First-principles data

crystal & symmetry & system & expt. & method & remark & result \\
\hline
2H-tungsten disulphide & P6$_3$/mmc & neutral S-on-W antisite defect (SW), W-rich case, periodic cell with 24 atoms & - & rev-vdW-DF2 & - & E$_{form}$ 7.15 eV \\
TiCrSb$_2$ & P$\bar{3}$m1 & (10$\bar{1}$0) slab, 3.5 Å slab & - & DFT-PBEsol & doubtful & computed E$_{gap}$ 0.00 eV \\
α-copper indium diselenide & - & (110) slab, 10.2 Å slab & CuInSe2 (I-42d): ionisation energy = 5.65 eV (single crystal, (011) face, photoelectron spectroscopy) & r2SCAN+D3(BJ) & - & ionisation energy 5.13 eV \\
Be$_3$Zn$_3$Se$_3$TeS$_2$ & P31m & - & - & DFT-PBEsol & - & orientationally averaged effective hole mass (harmonic average) 0.446 m₀; isotropic shear modulus μ (Hill approximation) 37.73 GPa; Young's modulus (Voigt–Reuss–Hill average) 96.31 GPa; maximum phonon frequency at Γ (simulation cell) 532.9 cm^-1; polycrystalline Poisson's ratio ν (Hill average) 0.276; polycrystalline longitudinal elastic wave velocity v$_l$ 5.122 km s⁻¹ \\